{"formula": "B₅AlN₄As₂", "sg": "R3, #146", "xc": "r²SCAN", "remark": "doubtful: two programs disagree under PBEsol", "m_e* [m_e]": 0.77}
{"formula": "MnFe3Pd3Ni", "sg": "Pmm2", "case": "+2.4% biaxial strain in the (001) plane", "xc": "r²SCAN", "mean atomic volume [Å³/atom]": 13.8}
{"formula": "TaVCo2", "sg": "P21/m", "case": "on the lattice of TaNbCo2", "xc": "r²SCAN", "electronic DOS in a window of about ±0.2 eV centered on the Fermi energy [states/eV per atom]": 0.593}
{"formula": "Sc₄Ni₆SnGe₃", "sg": "Pm, #6", "case": "at 3 GPa", "xc": "MACE-MPA-0 (machine-learned potential)", "mean atomic volume [Å³/atom]": 15.2}
{"formula": "CsPrCdSe₃", "sg": "Cmcm, #63", "experiment": "a = 4.356, b = 15.747, c = 11.348 Å (153 K, diffraction, on the paper's own axes), density = 5.318 g/cm³ (orthorhombic, 153 K, calculated from X-ray cell)", "xc": "PBEsol", "a [angstrom]": 4.336, "b-axis lattice constant [angstrom]": 15.78, "cell length c [angstrom]": 11.21, "crystal density [g/cm³]": 5.400, "nearest-neighbor distance averaged over all atoms [angstrom]": 2.833, "minimum distance from Se to its nearest neighbors [angstrom]": 2.593}
{"formula": "WAu₃", "sg": "Pmmn, #59", "xc": "PBEsol", "mean atomic volume [Å³/atom]": 16.5}
{"formula": "Cu₂In₄AsPSe₄", "sg": "C222, #21", "xc": "PET-OMAD-S (machine-learned potential)", "lowest optical-branch frequency at the BZ center (negative for an imaginary mode) [cm⁻¹]": 45.76}
{"formula": "Ag₂HfSO₆", "sg": "Fm-3m, #225", "case": "at 2.5 GPa", "xc": "HSE06", "m_e* [m_e]": 0.34}
{"formula": "CdGeSe", "sg": "P3m1", "xc": "LDA", "Debye temperature from elastic wave velocities [K]": 235.1}
{"formula": "TiWAl₁₀", "sg": "P312, #149", "case": "+1.5% biaxial strain in the (0001) plane", "xc": "MACE-MPA-0 (machine-learned potential)", "E_strain [meV per atom]": 5.006, "average in-plane normal stress (+ tensile, − compressive) [GPa]": 3.335}
{"formula": "Sr₂Cu₂MgO₂Se₂", "sg": "I4/mmm, #139", "case": "at 16 GPa", "xc": "PBEsol", "mean atomic volume [Å³/atom]": 14.1}
{"formula": "In₂PSb", "sg": "P-4m2, #115", "case": "at 4.5 GPa", "xc": "r²SCAN", "a [angstrom]": 5.394, "cell length c [angstrom]": 3.133, "crystal density [g/cm³]": 6.964, "nearest-neighbor distance averaged over all atoms [angstrom]": 2.780, "minimum distance from In to its nearest neighbors [angstrom]": 2.724, "maximum distance from In to its first-shell neighbors [angstrom]": 3.325}
{"formula": "K₂Au₂TiTe₄", "sg": "C222, #21", "xc": "r²SCAN", "energy at which optical absorption first reaches 10 per micrometre [eV]": 1.381, "optical reflectivity at a wavelength of 589 nm [%]": 37.56, "index of refraction at 589 nm": 2.834, "optical constant k at λ = 589 nm": 1.859, "index of refraction at 193 nm": 1.823, "optical constant k at λ = 193 nm": 1.720}
{"formula": "Cs₄In₄As₃P", "sg": "P1, #1", "xc": "HSE06", "formation energy from the elements [eV per atom]": -0.49}
{"formula": "CsNbI₅Cl", "sg": "P1, #1", "case": "on the lattice of RbNbI5Cl", "xc": "M05-2X", "calculated VBM–CBM gap [eV]": 3.71}
{"formula": "W₃AlN₄", "sg": "Fmm2, #42", "xc": "r²SCAN", "mean atomic volume [Å³/atom]": 9.9}